auric oxide (Au₂O₃) (space group Fdd2) / LDA (remark: doubtful: it includes the strain energy of another functional's geometry) / ΔHf -0.26 eV atom⁻¹; vs experiment: formation enthalpy -13 kJ/mol, or -0.027 eV per atom (by differential scanning calorimetry)
Ti₂Fe₂RhPtAl₂ (space group P4̄m2) / r2SCAN / D(E) averaged from about 0.4 eV below to about 0.4 eV above EF 0.358 states/eV per atom / spin polarisation in the vicinity of the Fermi level 63.80 % / max. atomic spin moment ms 1.248 μB
potassium hexafluoronickelate(IV) (K₂NiF₆) (space group Fm3̄m), neutral F-site vacancy, 36-atom cell / r2SCAN+rVV10 / total spin magnetic moment of the cell 1 μB / max. atomic spin moment ms 0.799 μB
TaRu5Al4 (space group P4/mmm), Ir substituting for Ru (next to 4 Al, 6 Ru and 4 Ta), 1 in 20 / N12 (remark: doubtful: it includes the strain energy of another functional's geometry) / substitution energy E_sub -0.33 eV